{"formula": "tetragonal Cu4BaS3", "sg": "P4/mmm", "xc": "r2SCAN", "formation energy per atom [eV atom⁻¹]": -0.74}
{"formula": "trigonal SrGeTeO6", "sg": "P312", "xc": "PBE", "formation energy per atom [eV atom⁻¹]": -1.78}
{"formula": "cubic Zn13La", "sg": "Fm-3c", "measured": "formation enthalpy -277.2 kJ/mol (powder, 298 K, solution calorimetry in liquid tin)", "xc": "r2SCAN", "formation energy per atom [eV atom⁻¹]": -0.25}
{"formula": "cubic MoMgBa2O6", "sg": "Fm-3m", "xc": "r2SCAN", "formation energy per atom [eV atom⁻¹]": -2.89}
{"formula": "ZnOs2O6", "sg": "P42/mnm", "xc": "r2SCAN", "formation energy per atom [eV atom⁻¹]": -1.24}
{"formula": "monoclinic ZnBaOTe", "sg": "P21/m", "xc": "HSEsol", "formation energy per atom [eV atom⁻¹]": -1.77}
{"formula": "trigonal Lu2NaPS2", "sg": "P-3m1", "xc": "r2SCAN", "formation energy per atom [eV atom⁻¹]": -1.99}
{"formula": "Cs2KLiCl4", "sg": "I-42d", "xc": "r2SCAN+rVV10", "formation energy per atom [eV atom⁻¹]": -2.19}
{"formula": "tetragonal SnAu2Th2", "sg": "P4/mbm", "xc": "r2SCAN", "formation energy per atom [eV atom⁻¹]": -0.74}
{"formula": "tetragonal FeAgBr4", "sg": "I-4", "xc": "r2SCAN+rVV10", "formation energy per atom [eV atom⁻¹]": -0.59}
{"formula": "UAlSi", "sg": "P-6m2", "xc": "r2SCAN", "formation energy per atom [eV atom⁻¹]": -0.32}
{"formula": "B1 hafnium carbide", "case": "ISPIN = 1", "measured": "HfC (Fm-3m): formation enthalpy -227 kJ/mol, or -1.176 eV/atom (298 K, combustion calorimetry)", "xc": "r2SCAN", "formation energy per atom [eV atom⁻¹]": -1.09}